First-principles data

When Ag12Sn3Sb (Pmm2) is calculated with PET-OMat-S (machine-learned potential), the frequency of the lowest Γ-point optical mode (negative values denote imaginary frequencies) is 23.60 1/cm. When Y2FeCo3B4 (C222, #21) (uniaxial strain ∥ [001]: +1.2%) is calculated with DFT (PBEsol), the a is 5.009 angstrom, the lattice constant b is 9.148 angstrom, the length of lattice vector c is 5.077 angstrom, the mass density is 6.477 g/cm3, the mean nearest-neighbour (NN) spacing is 2.154 angstrom and the shortest B–neighbor distance in the first coordination shell is 1.969 angstrom. We ran MACE-MPA-0 (machine-learned potential) on CoPd (Pm-3m, #221) (remark: doubtful: the cell is unstable against strain in DFT) and found that its single-crystal elastic constant C11 is 130.5 GPa, its single-crystal elastic constant C12 is 181.1 GPa and its single-crystal elastic constant C44 is 115.4 GPa. We ran DFT (PBEsol) on MnFeCo3Pd3 (P4mm, #99) and found that its theoretical energy band gap is 0.00 eV. When Sn3PbSe2Te2 (I4/mmm) (+1.5% biaxial strain in the (001) plane) is calculated with DFT-LDA (remark: doubtful: the k-mesh, or the interpolation on it, may be too coarse), the length of lattice vector c is 12.19 angstrom, the mean nearest-neighbour (NN) spacing is 3.038 angstrom and the shortest Se–neighbor distance in the first coordination shell is 3.046 angstrom. We ran DFT (PBE) on 3C-SiC (F-43m, #216) (ε_biax = +2.25% in the (110) plane) and found that its frequency of the lowest Γ-point optical mode (negative values denote imaginary frequencies) is 724.8 1/cm, its average high-frequency dielectric constant is 7.089 and its directionally averaged long-wavelength refractive index is 2.662. In experiments on unstrained SiC (3C, F-43m), the electronic permittivity is 6.52. In experiments on unstrained SiC (cubic, F-43m), the refractive index is 2.65 (at 589 nm). When Cd3ZnS4 (P-43m) (-1% biaxial strain in the (001) plane) is calculated with PET-OMat-S (machine-learned potential), the strain energy is 0.912 meV per atom and the average in-plane stress (tensile positive) is -0.601 GPa. When CdSc2O4 (Fd-3m) is calculated with MACE-MPA-0 (machine-learned potential), the bulk elastic modulus is 132 GPa. When rutile SnO2 (P42/mnm) (at 4 GPa) is calculated with DFT (PBEsol), the a is 4.733 angstrom, the length of lattice vector c is 3.205 angstrom, the mass density is 6.970 g/cm3, the mean nearest-neighbour (NN) spacing is 2.048 angstrom, the shortest Sn–neighbor distance in the first coordination shell is 2.048 angstrom and the first-shell Sn bond distance (max.) is 2.063 angstrom. Measurements on SnO2 (cassiterite, P42/mnm) at ambient pressure find a density of 7.02 g/cm³ (mean value for mineral). Measurements on SnO2 (rutile, P42/mnm) at ambient pressure find a = 4.737, c = 3.186 Å (diffraction). When SnGeSiN4 (Pm) (-1.2% biaxial strain in the (100) plane) is calculated with DFT (PBEsol), the first-shell Si bond distance (max.) is 1.800 angstrom and the lattice strain perpendicular to the (100) planes is 1.041 %. When ZrMn6Al3As3 (P-6m2) (+4.5% biaxial strain in the (0001) plane) is calculated with WC, the total magnetic moment per atom is 0.93 Bohr magnetons per atom. When GaAlO3 (Pmn21) (+1% biaxial strain in the (001) plane) is calculated with MACE-MPA-0 (machine-learned potential), the strain energy is 1.577 meV per atom and the average in-plane stress (tensile positive) is 1.726 GPa.